Calculated properties

We ran DFT-r2SCAN on Tl₃WO₇ (No. 63) and found that its shear modulus is 56 GPa and its tensile modulus is 145 GPa.
We ran DFT-r2SCAN on CaFe₂B₆ (No. 71) and found that its shear modulus is 163 GPa and its tensile modulus is 386 GPa.
When Gd2MoO6 (C2/c) is calculated with r2SCAN+U, the shear modulus is 55 GPa and the tensile modulus is 143 GPa.
When Ge₃Te₄ (No. 19) is calculated with r2SCAN+rVV10, the shear modulus is 13 GPa and the tensile modulus is 35 GPa.
When PdSiS₃ (No. 12) is calculated with r2SCAN+rVV10, the shear modulus is 13 GPa and the tensile modulus is 34 GPa.
We ran DFT-r2SCAN on CoRu₅Al₆ (No. 65) and found that its shear modulus is 116 GPa and its tensile modulus is 293 GPa.
When C40 VSi₂ (No. 181) is calculated with r2SCAN+rVV10, the shear modulus is 165 GPa and the tensile modulus is 384 GPa. In experiments on VSi2 (P6422), the shear modulus is 147.9 GPa (single crystal, Hill average of measured single-crystal elastic constants) and the Young's modulus is 331 GPa.
When ScVMoO₇ (No. 2) is calculated with r2SCAN+U, the shear modulus is 21 GPa and the tensile modulus is 58 GPa.
We ran DFT-r2SCAN on α-LiGaO2 (R-3m) and found that its shear modulus is 88 GPa and its tensile modulus is 218 GPa.
We ran DFT-r2SCAN on CaV₃O₈ (No. 11) and found that its shear modulus is 47 GPa and its tensile modulus is 118 GPa.
We ran r2SCAN+rVV10 on Ca₃InP₃ (No. 62) and found that its shear modulus is 35 GPa and its tensile modulus is 86 GPa.
When SrAl2O4 (R-3m) is calculated with DFT-r2SCAN, the shear modulus is 31 GPa and the tensile modulus is 82 GPa.
When Mn₄FeGa (No. 65) is calculated with DFT-r2SCAN, the shear modulus is 68 GPa and the tensile modulus is 168 GPa.
We ran DFT-r2SCAN on Magnéli phase Ti₈O₁₅ and found that its shear modulus is 99 GPa and its tensile modulus is 255 GPa.
When SrSe₃ (No. 113) is calculated with DFT-r2SCAN, the shear modulus is 22 GPa and the tensile modulus is 55 GPa.
When Y₂Si (No. 62) is calculated with DFT-r2SCAN, the shear modulus is 41 GPa and the tensile modulus is 103 GPa.